Calculated properties

tetragonal Rh₅Co [P4/mmm], at 6 GPa / GGA-PBEsol / mean atomic volume: 12.8 Å^3/atom
NaGeP [R3m] / GGA-PBEsol / mean atomic volume: 21.5 Å^3/atom
RbCsAg2Au2P2 [C2] / r²SCAN / mean atomic volume: 32.2 Å^3/atom
triclinic RbAsH [P-1] / r²SCAN+D4 / mean atomic volume: 25.6 Å^3/atom
tetragonal silver aluminum oxide (AgAlO₂) [I-42d] / GGA-PBEsol / mean atomic volume: 12.5 Å^3/atom; vs lab value: AgAlO2 (P63/mmc): volume = 11.09 Å³/atom (diffraction)
monoclinic stannic oxide (SnO₂) [P2₁/c] / PET-OMat-S+D3(BJ) (machine-learned potential) / mean atomic volume: 12.0 Å^3/atom; vs lab value: SnO2 (P42/mnm): volume = 11.91 Å³/atom (diffraction)
rhombohedral InGa₃P₃As [R3m], -0.5% biaxial strain in the (0001) plane / rVV10 / mean atomic volume: 23.1 Å^3/atom
YAgSeS [P3m1], -1% biaxial strain in the (0001) plane / r²SCAN / mean atomic volume: 24.5 Å^3/atom